Simulation summary

According to r2SCAN, silver mercury aluminum sulfide (AgHg2AlS4) (I-4) has an average volume per atom of 23.5 Å^3/atom.
At the r²SCAN+rVV10 level, Sn2SeS (P21/c) shows an average volume per atom of 25.9 Å^3/atom.
According to r²SCAN+U, TaWO5 (P-1) has an average volume per atom of 12.0 Å^3/atom.
At the r²SCAN+rVV10 level, tin telluride (Sn5Te6) (R-3m) shows an average volume per atom of 31.8 Å^3/atom.
At the r²SCAN+U level, barium chromium selenide (Ba3CrSe5) (P6_3/mcm) shows an average volume per atom of 28.2 Å^3/atom.
According to r2SCAN, lanthanum zirconium oxide (La6ZrO12) (R-3) has an average volume per atom of 16.4 Å^3/atom.
At the r2SCAN level, Zn2AlO2N (Pca2_1) shows an average volume per atom of 11.3 Å^3/atom.
According to r²SCAN+U, cadmium nickel oxide (Cd2Ni3O8) (C2/m) has an average volume per atom of 10.8 Å^3/atom.
According to r²SCAN+rVV10, LaNiIn4 intermetallic (Cmcm) has an average volume per atom of 22.6 Å^3/atom. Experiment gives it a volume of 22.78 Å³/atom (diffraction).
At the r2SCAN level, CdGeN2 (Pna21) shows an average volume per atom of 13.1 Å^3/atom.
At the r2SCAN level, scandium molybdenum boride (ScMoB4) (Pmma) shows an average volume per atom of 9.2 Å^3/atom.
According to r²SCAN+rVV10, lanthanum tin oxide (La3SnO) (Pm-3m) has an average volume per atom of 25.6 Å^3/atom.
According to r2SCAN, hcp Co (P63/mmc) has an average volume per atom of 10.6 Å^3/atom. As measured, it has a volume of 11.08 Å³/atom (diffraction).
At the r2SCAN level, TbFe2B2 (I4/mmm) shows an average volume per atom of 12.1 Å^3/atom.
At the r2SCAN level, lanthanum iridium germanide (LaIrGe3) (I4mm) shows an average volume per atom of 20.0 Å^3/atom.
According to r2SCAN, α-quartz-type FePO4 (P3121) has an average volume per atom of 13.8 Å^3/atom. Measurements on it find a volume of 13.66 Å³/atom (293 K, diffraction).
At the PBEsol level, Ba8In2Ga intermetallic (P-1) shows an average volume per atom of 41.5 Å^3/atom.
According to r²SCAN+rVV10, BiZn2O2(AsO4) (Pnma) has an average volume per atom of 12.8 Å^3/atom.
At the r2SCAN level, lanthanum tungsten nitride (La2WN3) (C2/c) shows an average volume per atom of 16.0 Å^3/atom.
At the r2SCAN level, δ1-lithium zinc phosphate shows an average volume per atom of 11.8 Å^3/atom. Experiment gives LiZnPO4 (Cc) a volume of 11.97 Å³/atom (diffraction).
At the r2SCAN level, calcium manganese nitride (Ca8Mn3N8) (C2/m) shows an average volume per atom of 16.1 Å^3/atom.
According to r2SCAN, dysprosium zinc sulfide (Dy4ZnS2) (Cmcm) has an average volume per atom of 23.8 Å^3/atom.
At the HSE06+D3 level, P4O3 (Pnma) shows an average volume per atom of 17.4 Å^3/atom.
According to r2SCAN, niobium oxide (Nb3O) (R-3c) has an average volume per atom of 14.9 Å^3/atom.
At the PBEsol level, SrCu4Sn2 (I4/mcm) shows an average volume per atom of 18.1 Å^3/atom.
At the r²SCAN+rVV10 level, wolframite indium niobate shows an average volume per atom of 12.0 Å^3/atom. In the lab, InNbO4 (P2/c) shows a volume of 11.96 Å³/atom (diffraction).
At the r2SCAN level, iridium boride (IrB3) (P6_3/mmc) shows an average volume per atom of 8.5 Å^3/atom.
At the r²SCAN+rVV10 level, rubidium gold sulfide (RbAuS3) (C2/c) shows an average volume per atom of 26.8 Å^3/atom.
According to r2SCAN, Ni (Fm-3m) has an average volume per atom of 10.5 Å^3/atom. As measured, Ni (Fm-3m) has a volume of 10.94 Å³/atom (diffraction).
According to r2SCAN, SnMoO4 (I41md) has an average volume per atom of 11.8 Å^3/atom.
At the r2SCAN level, LiHfON (I41md) shows an average volume per atom of 11.0 Å^3/atom.
According to r2SCAN, Pr2Ir3Al9 intermetallic (Cmcm) has an average volume per atom of 17.2 Å^3/atom.